Simulation summary

According to PBE, cadmium tin phosphide (R3m) has a volume of 27 Å³ per atom.
At the PET-OMat-S (machine-learned potential) level, Au1 Pd5 Sn2 (Amm2) shows a volume of 17 Å³ per atom.
At the PW91 level, pyrite iridium disulfide shows a volume of 16 Å³ per atom. As measured, IrS2 (Pnma) has a volume of 16.54 Å³/atom (diffraction).
At the PBE level, Ag1 La1 O6 Ti2 (P4/mmm) (+2.4% biaxial strain parallel to (001)) shows a volume of 12 Å³ per atom.